{"formula": "HgMg3Se3Te", "sg": "P3m1", "xc": "PET-OMat-S+D3(BJ) (machine-learned potential)", "remark": "without LO-TO splitting", "top optical phonon [cm-1]": 287}
{"formula": "TaW4", "sg": "#87", "xc": "SG4", "density of states within about 0.2 eV of the Fermi level [states/eV per atom]": 0.366}
{"formula": "VSi4C5", "sg": "#156", "xc": "PET-OMat-S (machine-learned potential)", "bulk modulus [GPa]": 203}
{"formula": "CoAsO4", "sg": "#12", "case": "under 6 GPa", "xc": "HSE06+D3(BJ)", "volume [Å³/atom]": 9.3}
{"formula": "SrPt2Cd3", "sg": "#191", "xc": "LDA", "density of states within about 0.2 eV of the Fermi level [states/eV per atom]": 0.394}
{"formula": "CsSbO2", "sg": "#15", "case": "at the lattice parameters of RbSbO2", "xc": "LAK", "computed band gap [eV]": 2.83}
{"formula": "ReO3-type tungstic oxide", "case": "+2.25% shear deformation between [001] and [110]", "xc": "PBEsol", "energy relative to the unstrained cell [meV/atom]": 1.486, "shear stress [GPa]": 1.547}
{"formula": "PtNi5", "sg": "#65", "xc": "HSEsol", "density of states within about 0.2 eV of the Fermi level [states/eV per atom]": 0.346, "spin polarisation near the Fermi level [%]": -43.28, "largest spin moment on one atom [μB]": 1.098}
{"formula": "Al5P3O3", "sg": "#25", "xc": "PBEsol", "transverse speed of sound in a polycrystal [km/s]": 3.896, "elastic Debye temperature [K]": 496.5}
{"formula": "chalcopyrite zinc silicon diarsenide", "sg": "#122", "case": "under 1 GPa", "experiment": "ZnSiAs2 (chalcopyrite, I-42d) at ambient pressure: smallest direct gap = 2.12 eV (300 K, A transition, pseudodirect material)", "xc": "PBEsol+D3", "computed smallest direct gap [eV]": 0.959}
{"formula": "LaTaN2O", "sg": "#42", "xc": "PBEsol", "volume [Å³/atom]": 13.0}
{"formula": "Ga2Al2N3P", "sg": "#35", "case": "+1.5% biaxial strain parallel to (001)", "xc": "PBEsol", "remark": "without LO-TO splitting", "top optical phonon [cm-1]": 588}
{"formula": "L12 MnNi3", "sg": "#221", "experiment": "volume = 11.60 Å³/atom (diffraction)", "xc": "HSE06", "volume [Å³/atom]": 11.6}
{"formula": "Cu2ZnCl4", "sg": "#121", "xc": "PBEsol", "mean electron mass [m_e]": 0.32}
{"formula": "Hg2SeTe", "sg": "#160", "case": "+1.5% biaxial strain parallel to (11-20)", "xc": "PBEsol", "volume [Å³/atom]": 32.1}
{"formula": "Mg3Y2La", "sg": "#123", "xc": "HSE06", "elastic constant C33 [GPa]": 50.13, "elastic constant C44 [GPa]": 35.39, "Poisson's ratio (Hill average)": 0.286}
{"formula": "CsAgO2", "sg": "#15", "xc": "GW (G₀W₀@r²SCAN)", "computed band gap [eV]": 3.44}
{"formula": "InAl2As3", "sg": "#31", "xc": "r2SCAN", "remark": "without LO-TO splitting", "top optical phonon [cm-1]": 374}
{"formula": "Na2CdCl2Br2", "sg": "#139", "xc": "PBEsol", "volume [Å³/atom]": 28.3}
{"formula": "zinc-blende gallium(III) antimonide", "sg": "#216", "case": "+2.25% shear deformation between [110] and [001]", "experiment": "GaSb (F-43m): highest zone-centre phonon = 226 cm⁻¹ (by Raman scattering, on a bulk sample)", "xc": "MACE-MPA-0 (machine-learned potential)", "remark": "without LO-TO splitting", "top optical phonon [cm-1]": 201}
{"formula": "SrAuF5", "sg": "#2", "xc": "HSE06", "computed band gap [eV]": 4.20}
{"formula": "delta-Pd2Al3", "case": "under 3 GPa", "xc": "HSE06", "remark": "without LO-TO splitting", "top optical phonon [cm-1]": 347}
{"formula": "In2Ga2AsP2Sb", "sg": "#3", "case": "under 0.5 GPa", "xc": "HSE06", "computed band gap [eV]": 0.64}
{"formula": "Sc3Sb2Te", "sg": "Immm", "xc": "r2SCAN", "density of states within about 0.4 eV of the Fermi level [states/eV per atom]": 0.439}